MACE-MPA-0 (machine-learned potential) predicts that monoclinic NiAgRh₃ (Cm, monoclinic) has a volume per atom of 14.3 Å^3/atom. MS1 gives trigonal Ga₂Al₄AsBi₅ (P3m1, trigonal) (+2% biaxial strain in the (11-20) plane) a volume per atom of 31.5 Å^3/atom. DFT (PBEsol) gives CeAg3Sb2 (P-3m1) a volume per atom of 22.1 Å^3/atom. DFT-LDA predicts that monoclinic SrCuCrS₃ (P2₁/m, monoclinic) (spins parallel) has a volume per atom of 17.5 Å^3/atom. DFT (PBEsol) gives orthorhombic GaAl₂N₃ (Amm2, orthorhombic) a volume per atom of 10.2 Å^3/atom. r2SCAN meta-GGA gives tetragonal YV₂Al₄ (I4/mmm, tetragonal) a volume per atom of 16.7 Å^3/atom. HSE03 gives trigonal Ti₄W₅ (P3̄m1, trigonal) a volume per atom of 16.0 Å^3/atom. DFT (PBEsol) predicts that LiSnH (P21/m) has a volume per atom of 16.2 Å^3/atom. HSE06 hybrid DFT predicts that hexagonal MoCo₃B₂ (P6/mmm, hexagonal) (remark: doubtful: a missing or small moment may come from starting with too little spin, or none) has a volume per atom of 9.3 Å^3/atom. DFT (PBEsol) gives rhombohedral AgCoO₂ (silver cobaltite) (R3̄m, rhombohedral) a volume per atom of 10.4 Å^3/atom. DFT (PBEsol) predicts that monoclinic Cs₂Sn₂STe₂ (C2/m, monoclinic) has a volume per atom of 39.6 Å^3/atom. DFT (PBEsol) gives monoclinic TiVCr₂N₄ (P2/m, monoclinic) (remark: doubtful: it relaxed to a cell whose proportions differ from the given one's by over 8%) a volume per atom of 8.7 Å^3/atom. DFT-LDA gives CaLaAl4 (F-43m) a volume per atom of 20.7 Å^3/atom. DFT (PBEsol) predicts that orthorhombic ZrAuSb (Pnma, orthorhombic) has a volume per atom of 20.9 Å^3/atom. DFT (PBEsol) predicts that orthorhombic NiFe₃O₆ (Cmmm, orthorhombic) (-3% uniaxial strain along [001]) (remark: doubtful) has a volume per atom of 9.3 Å^3/atom. DFT (PBEsol) predicts that NbP6O12 (R-3) has a volume per atom of 15.1 Å^3/atom. rev-vdW-DF2 gives CIF3 (Cmc21) (remark: doubtful: two programs disagree under rev-vdW-DF2) a volume per atom of 19.6 Å^3/atom. PET-OMat-S (machine-learned potential) gives tetragonal Pd₆NiAl (P4/mmm, tetragonal) a volume per atom of 14.6 Å^3/atom. HSE06 hybrid DFT predicts that monoclinic MnAu₃Ga (P2₁/m, monoclinic) (spins alternating (010) planes) has a volume per atom of 16.9 Å^3/atom. As measured, unstrained NiTi (P21/m) has a volume of 13.68 Å³/atom (diffraction). DFT (PBEsol) predicts that trigonal NiTi (P31m, trigonal) (+2% uniaxial strain along [0001]) has a volume per atom of 13.1 Å^3/atom. DFT (PBEsol) predicts that monoclinic Co₂PdCu₂ (C2/m, monoclinic) (spins parallel) has a volume per atom of 11.7 Å^3/atom. r2SCAN meta-GGA predicts that Cu2GeS3 (Imm2) (+1.5% biaxial strain in the (100) plane) has a volume per atom of 18.6 Å^3/atom. SevenNet-l3i5+D3(BJ) (machine-learned potential) gives rhombohedral ZnIn₂GeO₆ (R3, rhombohedral) a volume per atom of 11.5 Å^3/atom. DFT (PBEsol) gives orthorhombic SrPdSn₂ (Pnma, orthorhombic) a volume per atom of 24.3 Å^3/atom. Measurements on C12H9NOS2 (P21/c) at ambient pressure find a volume of 11.04 Å³/atom (100 K, diffraction). r2SCAN+D3(BJ) gives monoclinic C₁₂H₉NOS₂ (P2₁/c, monoclinic) (at 2 GPa) a volume per atom of 9.6 Å^3/atom. As measured, FeS2 (Pnnm) has a volume of 13.61 Å³/atom (diffraction). MACE-MPA-0 (machine-learned potential) predicts that marcasite FeS2 (Pnnm) has a volume per atom of 13.3 Å^3/atom. rVV10 gives rhombohedral TiSHCl (R3m, rhombohedral) a volume per atom of 15.0 Å^3/atom. MACE-MPA-0 (machine-learned potential) gives orthorhombic CoCu₄Al₇ (Cmm2, orthorhombic) (at 4 GPa) a volume per atom of 13.7 Å^3/atom. In the lab, unstrained ZnO (P63mc) shows a volume of 11.80 Å³/atom (diffraction). rigid-ion Morse (force field) gives ZnO (P3m1) (+2.4% uniaxial strain along [11-20]) a volume per atom of 11.7 Å^3/atom. SevenNet-l3i5+D3(BJ) (machine-learned potential) predicts that monoclinic BaSbTe₂F (P2₁/c, monoclinic) has a volume per atom of 30.0 Å^3/atom. In experiments on SrTa4O11 (P6322) at ambient pressure, the volume is 13.05 Å³/atom (295 K, diffraction). PET-OMat-S (machine-learned potential) predicts that SrTa4O11 (P6322) (at 16 GPa) has a volume per atom of 12.4 Å^3/atom. In experiments on unstrained Mg3P2 (Pn-3m), the volume is 20.75 Å³/atom (diffraction). DFT (PBEsol) predicts that monoclinic Mg₃P₂ (trimagnesium diphosphide) (C2/m, monoclinic) (-0.8% biaxial strain in the (001) plane) has a volume per atom of 19.5 Å^3/atom.